RPBE predicts that NiB (space group P6$_3$/mmc) has a mean atomic volume of 8.8 Å³ per atom. Experiment gives NiB (Cmcm) a volume of 8.02 Å³/atom (diffraction). PET-OMat-S (machine-learned potential) gives La$_3$Sc$_3$Tl$_2$C$_2$ (space group P$\bar{4}$m2) (-3% biaxial strain in the (001) plane) a mean atomic volume of 22.9 Å³ per atom. r2SCAN meta-GGA gives Hf$_3$Ni$_2$Si$_3$ (space group Cmcm) (-2% biaxial strain in the (001) plane) a DOS within ~0.4 eV of E$_F$ of 0.465 states/eV per atom. PET-OMat-S (machine-learned potential) predicts that C15 ZrZn$_2$ (space group Fd$\bar{3}$m) has a polycrystalline longitudinal sound velocity of 4.906 km s⁻¹, a S-wave velocity of the polycrystalline material of 2.765 km s⁻¹ and a Debye temperature from elastic wave velocities of 356.5 K. In the lab, it shows a Debye temperature of 340 K (single crystal, calorimetric, T^3 term of the specific heat below 7 K). DFT (PBE) predicts that CaZn5O6 (space group P31m) has a mean atomic volume of 13.2 Å³ per atom. DFT (PBE) predicts that a sheet of WReTe4 has a DOS within ~0.2 eV of E$_F$ of 0.335 states/eV per atom. DFT (PBEsol) predicts that Fe$_2$Pt$_3$Ni$_3$ (space group P4mm) (+0.75% biaxial strain in the (001) plane) has a mean atomic volume of 12.6 Å³ per atom. DFT (PBEsol) predicts that rock-salt TiC has a stiffness matrix element C44 of 175.1 GPa, a Voigt-Reuss-Hill Poisson ratio ν$_{VRH}$ of 0.212, a polycrystalline longitudinal sound velocity of 10.20 km s⁻¹, a S-wave velocity of the polycrystalline material of 6.167 km s⁻¹ and a Debye temperature from elastic wave velocities of 945.5 K. In experiments on it, the C44 is 175 GPa, the Poisson's ratio is 0.19 (bulk value), the longitudinal speed of sound is 10.09 km/s (ceramic, 96% dense, pulse-echo ultrasonic), the transverse speed of sound is 6.1 km/s (ceramic, 96% dense, pulse-echo ultrasonic) and the Debye temperature is 845 K (calorimetric). PET-OMat-S (machine-learned potential) predicts that Ir$_2$NiSi$_6$ (space group P$\bar{3}$m1) has a mean atomic volume of 14.9 Å³ per atom. LDA (VWN) predicts that Li$_6$CdO$_4$ (space group P4$_2$/nmc) has an effective mass of electrons of 0.54 m_e. DFT-LDA gives W4S3Se5 (space group Pm) (+3.6% shear strain between [010] and [001]) a computed band gap of 0.80 eV. DFT-LDA predicts that Na$_6$SbBi (space group P$\bar{6}$m2) has an arithmetic mean of the Voigt and Reuss shear moduli of 12.26 GPa, a VRH-averaged elastic modulus E of 30.43 GPa, a stiffness matrix element C11 of 41.07 GPa, a stiffness matrix element C12 of 15.62 GPa, a stiffness matrix element C13 of 3.92 GPa and a stiffness matrix element C33 of 47.36 GPa.